Computed values

We ran HSE on B5P2As2Sb (R3m) and found that its computed largest energy gap near the Fermi level is 0.942 eV and its computed electronic gap between occupied and empty levels is 0.942 eV. When a neutral In interstitial in In8P5As3 (P3m1) (48-atom cell) is calculated with r²SCAN, the computed largest energy gap near the Fermi level is 0.280 eV and the computed electronic gap between occupied and empty levels is 0.000 eV. When a neutral As vacancy (site 2 of 2) in Ga2Al2PAs3 (Pmm2) (32-atom cell) is calculated with HSE (remark: doubtful: a missing or small moment may come from starting with too little spin, or none), the computed largest energy gap near the Fermi level is 1.233 eV, the total spin magnetic moment of the cell is 0.000 μ_B and the maximum atom-resolved spin moment is 0.000 μ_B. We ran vdW-DF-cx on Ge4Si3 (Imm2) and found that its computed largest energy gap near the Fermi level is 0.362 eV and its computed electronic gap between occupied and empty levels is 0.362 eV. We ran r²SCAN on a neutral native F interstitial in CsNaPbF<sub>6</sub> (P312, No. 149) (27 atoms per supercell) (remark: doubtful) and found that its computed largest energy gap near the Fermi level is 3.643 eV. We ran BLYP on Pb at the Sn position in a sheet of Sn<sub>2</sub>HfF<sub>8</sub> (substituted fraction x = 1/8) and found that its computed largest energy gap near the Fermi level is 4.699 eV and its computed electronic gap between occupied and empty levels is 4.699 eV. When Hg at the Tl position (site 1 of 2) in RbTl<sub>2</sub>InBr<sub>4</sub> (P2/m, No. 10) (substituted fraction x = 1/8) is calculated with HSE (remark: doubtful: a missing or small moment may come from starting with too little spin, or none), the computed largest energy gap near the Fermi level is 1.609 eV and the computed electronic gap between occupied and empty levels is 0.000 eV. We ran GGA-PBEsol on Mg substituting for Na in K3NaCu2As2 (Pm) (1 in 4) and found that its computed largest energy gap near the Fermi level is 0.880 eV and its computed electronic gap between occupied and empty levels is 0.000 eV. In the lab, Cu2GaAlTe4 (alloy, I-42d) shows a band gap of 1.65 eV (film, optical absorption). We ran HSE on Ge at the Al position in Cu<sub>2</sub>GaAlTe<sub>4</sub> (I-4, No. 82) (substituted fraction x = 1/4) and found that its computed largest energy gap near the Fermi level is 0.361 eV and its computed electronic gap between occupied and empty levels is 0.000 eV. When Ga at the Si position (site 1 of 2) in Y<sub>2</sub>Si<sub>2</sub>O<sub>7</sub> (yttrium pyrosilicate) (P2<sub>1</sub>/m, No. 11) (substituted fraction x = 1/8) is calculated with HSE, the computed largest energy gap near the Fermi level is 5.119 eV, the computed electronic gap between occupied and empty levels is 1.571 eV, the total spin magnetic moment of the cell is 1 μ_B and the maximum atom-resolved spin moment is 0.448 μ_B. We ran HISS+SOC on Mg<sub>2</sub>SeTe (R3m, No. 160) and found that its computed largest energy gap near the Fermi level is 2.683 eV and its computed electronic gap between occupied and empty levels is 2.683 eV. We ran HSE on a neutral vacancy on the H sublattice in NaHF<sub>2</sub> (sodium hydrogen difluoride) (Pnnm, No. 58) (32 atoms per supercell) and found that its computed largest energy gap near the Fermi level is 4.634 eV, its computed electronic gap between occupied and empty levels is 4.570 eV, its total spin magnetic moment of the cell is 1 μ_B and its maximum atom-resolved spin moment is 0.465 μ_B. When SnGeBi2Se5 (Cm) is calculated with HSE, the computed largest energy gap near the Fermi level is 0.751 eV and the computed electronic gap between occupied and empty levels is 0.751 eV. We ran r2SCAN+rVV10 on Sb at the Mg position in Mg<sub>6</sub>TiO<sub>8</sub> (Fm-3m, No. 225) (substituted fraction x = 1/24) and found that its computed largest energy gap near the Fermi level is 2.050 eV and its computed electronic gap between occupied and empty levels is 0.000 eV. We ran r²SCAN on As at the S position in Pb<sub>4</sub>SSe<sub>2</sub>Te (P4/mmm, No. 123) (substituted fraction x = 1/4) and found that its computed largest energy gap near the Fermi level is 0.345 eV and its computed electronic gap between occupied and empty levels is 0.000 eV. We ran DD-RSH-CAM on WMo3S7Te (Pm) and found that its computed largest energy gap near the Fermi level is 1.141 eV and its computed electronic gap between occupied and empty levels is 1.141 eV. We ran HSE on In2Ga4AlSb7 (Imm2) and found that its computed largest energy gap near the Fermi level is 0.630 eV and its computed electronic gap between occupied and empty levels is 0.630 eV. When a neutral vacancy on the Se sublattice (6-fold site) in Ca<sub>2</sub>Al<sub>2</sub>Se<sub>5</sub> (P-3m1, No. 164) (36 atoms per supercell) is calculated with r2SCAN+D3(BJ), the computed largest energy gap near the Fermi level is 1.145 eV and the computed electronic gap between occupied and empty levels is 0.000 eV. When S at the Mg position in MgC<sub>2</sub> (magnesium acetylide) (P4<sub>2</sub>/mnm, No. 136) (substituted fraction x = 1/16) is calculated with evGW0@r2SCAN, the computed largest energy gap near the Fermi level is 3.510 eV and the computed electronic gap between occupied and empty levels is 3.510 eV. When CdCN<sub>2</sub> (cadmium cyanamide) (R-3m, No. 166) is calculated with OFR2, the computed largest energy gap near the Fermi level is 2.325 eV and the computed electronic gap between occupied and empty levels is 2.325 eV. When Sn at the Al position (site 2 of 2) in InAl<sub>2</sub>N<sub>3</sub> (R3, No. 146) (substituted fraction x = 1/8) is calculated with r²SCAN, the computed largest energy gap near the Fermi level is 1.632 eV and the computed electronic gap between occupied and empty levels is 0.000 eV. When a neutral vacancy on the Cd sublattice in Mg<sub>2</sub>CdSn<sub>3</sub>O<sub>6</sub> (Cm, No. 8) (48 atoms per supercell) is calculated with HISS, the computed largest energy gap near the Fermi level is 1.998 eV and the computed electronic gap between occupied and empty levels is 0.978 eV. We ran HSE on a neutral vacancy on the O sublattice (site 1 of 2) in Ca<sub>2</sub>VO<sub>3</sub> (Immm, No. 71) (36 atoms per supercell) and found that its computed largest energy gap near the Fermi level is 2.835 eV, its computed electronic gap between occupied and empty levels is 2.835 eV, its total spin magnetic moment of the cell is 0.000 μ_B and its maximum atom-resolved spin moment is 2.480 μ_B. When InAl<sub>2</sub>BP<sub>4</sub> (Amm2, No. 38) is calculated with GGA-PBEsol, the computed largest energy gap near the Fermi level is 0.443 eV and the computed electronic gap between occupied and empty levels is 0.443 eV.